DFT results

PtAuZn₂Ge₂ (R3̄m) was studied in DFT-PBE, where its formation energy from the elements equals -0.25 eV/atom.
AgAu₂Pt (F4̄3m) was studied in DFT-r2SCAN, where its theoretical band gap equals 0.00 eV.
Within GLLB-SC, ordered Ge₀.₃₇₅Si₀.₆₂₅ (Cm) is found to have a theoretical minimum direct band gap of 0.845 eV.
Within RPBE, BaMgBiCl (P4/nmm) is found to have a near-Fermi-level density of states (DOS, window half-width ≈ 0.2 eV) of 0.239 states/eV per atom.
Within DFT-PBE, rutile GeO2 (P42/mnm) (+1.5% shear strain between [110] and [001]) is found to have an average nearest-neighbour interatomic distance of 1.895 Å, a distance from oxygen to the closest atom in its first coordination shell of 1.889 Å and a largest O–ligand distance in the first coordination shell of 1.950 Å.
Within rVV10, InSbSe₃ (R3m) is found to have a theoretical minimum direct band gap of 0.575 eV. Experiment gives InSbSe3 (Pnma) a band gap of 0.92 eV (optical measurement).
Within PET-OMat-S (machine-learned potential), RbTlBr₄ (P2₁/c) is found to have a K_0 of 12 GPa.
A nanosheet of ordered W₀.₅Mo₀.₅Se₂ (+3% equibiaxial in-plane strain) was studied in MACE-MPA-0 (machine-learned potential) (remark: without LO-TO splitting), where its highest Γ-point phonon frequency equals 307 1/cm.